Simulation summary

crystal & space group & case & functional & remark & result & experimental value \\
\hline
SrB2S4 & R-3 & - & HSE06 & - & calculated lowest direct band-gap energy E$_{dir}$ 4.028 eV; hole effective mass m$_h$* harmonically averaged over directions 2.084 m_0 & - \\
C$_2$MgN$_2$Se$_2$ & P2$_1$/c, No. 14 & at 1.5 GPa & r²SCAN+D3(BJ) & - & calculated lowest direct band-gap energy E$_{dir}$ 3.303 eV & - \\
wakefieldite (O$_4$VY) & - & - & HSE06 & - & calculated lowest direct band-gap energy E$_{dir}$ 4.558 eV; hole effective mass m$_h$* harmonically averaged over directions 4.138 m_0 & optical gap = 3.7 eV (powder, 295 K, inflection point of the photoluminescence excitation edge) \\
Cl$_3$CsPb & Pm$\bar{3}$m, No. 221 & on the lattice of CsPbBr3 & r2SCAN & - & calculated lowest direct band-gap energy E$_{dir}$ 2.935 eV & - \\
In$_4$O$_9$Y$_2$ & Cm, No. 8 & +2% biaxial strain in the (001) plane, other dimensions held & HSE06 & - & calculated lowest direct band-gap energy E$_{dir}$ 2.883 eV & - \\
S$_2$Se$_4$Sn$_2$Zr & Cm, No. 8 & at 1 GPa & rev-vdW-DF2 & doubtful: the gap is so narrow that the bands may be crossed or inverted & calculated lowest direct band-gap energy E$_{dir}$ 0.441 eV & - \\
HgPb$_5$Se$_6$ & C2/m, No. 12 & +1.5% biaxial strain in the (001) plane, other dimensions held & HSE06 & - & calculated lowest direct band-gap energy E$_{dir}$ 1.330 eV; strain energy 3.928 meV/atom; mean in-plane stress (negative in compression) 1.459 GPa & - \\
C$_{10}$H$_8$I$_2$N$_2$Pt & C2/c, No. 15 & - & DD-r²SCANH & - & calculated lowest direct band-gap energy E$_{dir}$ 3.597 eV & - \\
CdAl4As2P2S & Pm & +1.5% biaxial strain in the (001) plane, other dimensions held & GLLB-SC & - & calculated lowest direct band-gap energy E$_{dir}$ 2.838 eV & - \\
GeCO4 & I-4 & - & r2SCAN & - & calculated lowest direct band-gap energy E$_{dir}$ 5.909 eV & - \\
Ca$_4$I$_2$PbSe & P2/m, No. 10 & - & r2SCAN & - & calculated lowest direct band-gap energy E$_{dir}$ 0.186 eV & - \\
chrysene (C$_{18}$H$_{12}$) & - & at 0.5 GPa & HSE06+D3 & - & calculated lowest direct band-gap energy E$_{dir}$ 3.233 eV; hole effective mass m$_h$* harmonically averaged over directions 1.782 m_0 & C18H12 (C2/c) at ambient pressure: optical gap = 3.3 eV (20 K, transmission EELS) \\
GeLiLuPt & F$\bar{4}$3m, No. 216 & on the lattice of LiLuNiGe & HSE06 & - & calculated lowest direct band-gap energy E$_{dir}$ 1.859 eV & - \\
AsNa$_2$O$_4$Tl & I$\bar{4}$2m, No. 121 & on the lattice of Na2TlPO4 & HSE06 & - & calculated lowest direct band-gap energy E$_{dir}$ 4.500 eV; hole effective mass m$_h$* harmonically averaged over directions 1.129 m_0 & - \\
AlB$_5$N$_6$ & P3m1, No. 156 & - & GW (G₀W₀@PBE) & - & calculated lowest direct band-gap energy E$_{dir}$ 6.542 eV & - \\
CrKLiO$_4$ & I$\bar{4}$, No. 82 & +2% biaxial strain in the (001) plane & LDA & - & calculated lowest direct band-gap energy E$_{dir}$ 3.152 eV & - \\